Formula, Space group, Case, Theory, Result, experiment
CuCdAlS3, "Cm, #8", -, GW (G0W0@r2SCAN), calculated minimum direct band gap 2.05 eV; calculated Eg (with SOC) 2.04 eV; calculated SOC-corrected minimum direct gap 2.04 eV, -
Sr4AsSe2, "Cmcm, #63", -, HSE06 hybrid DFT, calculated minimum direct band gap 0.64 eV, -
KCrF6, "R-3, #148", -, GW (G0W0@r2SCAN), calculated minimum direct band gap 2.91 eV; calculated Eg (with SOC) 2.88 eV, -
AgHg2GaS4, I-42m, -, GW (G0W0@r2SCAN), calculated minimum direct band gap 1.29 eV; calculated Eg (with SOC) 1.27 eV; calculated SOC-corrected minimum direct gap 1.27 eV, -
K2CuNbS4, Fddd, on the r2SCAN+rVV10 structure, "G0W0@r2SCAN, plus r2SCAN's shift by spin-orbit coupling", calculated minimum direct band gap 3.66 eV, -
barium chromate (BaCrO4), "Pnma, #62", geometry: r2SCAN, evGW0, calculated minimum direct band gap 5.57 eV, band gap = 2.6 eV
YNiSb, F-43m, on the r2SCAN structure, G0W0@PBE, calculated minimum direct band gap 1.28 eV, -
Rh2S3, Pbcn, on the r2SCAN structure, G0W0@HSE06, calculated minimum direct band gap 1.03 eV, "band gap = 0.8 eV (300 K, thermal activation)"